Calculated properties

Crystal; Space group; Case; Functional; Remark; Result; expt.
KMgP; P4/nmm, tetragonal; -; PET-MAD-S 1.6 (machine-learned potential); -; ΔE_f -0.82 eV/atom; -
Ca2Tl3Al; Cm, monoclinic; -; HSE06 hybrid DFT; -; atomic volume 27.5 Å³/atom; -
Au; Fm-3m; -3% uniaxial strain along [001]; OFR2; doubtful: the k-mesh, or the interpolation on it, may be too coarse; atomic volume 17.2 Å³/atom; unstrained Au (Fm-3m): volume = 16.88 Å³/atom (293 K, diffraction)
MnFe2Sn3; Cmmm, orthorhombic; -; r2SCAN meta-GGA; -; magnetic moment per atom 1.27 Bohr magnetons per atom; -
Sr2SnTe3; Immm; -; TASK; -; electron effective mass m* 0.15 m_e; -
GaGeTe; C2/m, monoclinic; -; DFT-LDA; doubtful: differences from other cells or methods may come from unequal k-meshes, smearings or other settings; softest optical mode frequency at q = 0 (negative if unstable) 40.17 cm⁻¹; -
BaPbTi2O6; Pmm2, orthorhombic; -; r2SCAN meta-GGA; without LO-TO splitting; highest phonon wavenumber at q = 0 (without LO–TO splitting) 688 cm⁻¹; -
Sc2SiO5; I4_1/amd, tetragonal; -; evGW@r2SCAN; -; calculated E_g (direct) 6.624 eV; -